Calculated properties

CoNi3Si8 [Pmmm], -2% biaxial strain in the (001) plane by DFT-PBE => volume 12.9 Å³/atom
ScPb₂NbO₆ (scandium lead niobium oxide) [Amm2], +1% (100) biaxial strain by HSEsol => theoretical band gap 3.80 eV; vs experiment: unstrained ScPb2NbO6 (alloy, Pm-3m): band gap 3.2 eV (optical absorption edge)
cubic cadmium sulfide [F4̄3m] by DFT (LDA) => elastic constant C44 27.73 GPa
cubic gallium arsenide, -1.5% (001) biaxial strain by SevenNet-0 (machine-learned potential) => lowest optical phonon at the zone centre (negative if imaginary) 219.4 cm⁻¹
Ca₂CoAl₃O₈ (calcium cobalt aluminum oxide) [P2₁] by PBE+U => lattice constant a 5.159 Å, lattice constant b 8.803 Å, lattice constant c 8.311 Å, β of the conventional cell 95.50 °
PtNi₃Si₄ (platinum nickel silicide) [Pm], +0.5% (001) biaxial strain by DFT-PBEsol => lattice constant a 5.219 Å, lattice constant b 3.445 Å, lattice constant c 5.641 Å, density 7.918 g/cm³, mean distance to the nearest neighbour 2.302 Å, shortest distance from Ni to its first shell of neighbours 2.242 Å
CdHgSTe [R3m], at 1 GPa by PBEsol+D3 (remark: without LO-TO splitting) => top optical phonon 295 cm-1
PtRuNi₂Si₄ (platinum ruthenium nickel silicide) [Pm] by DFT-PBEsol => energy of formation -0.66 eV/atom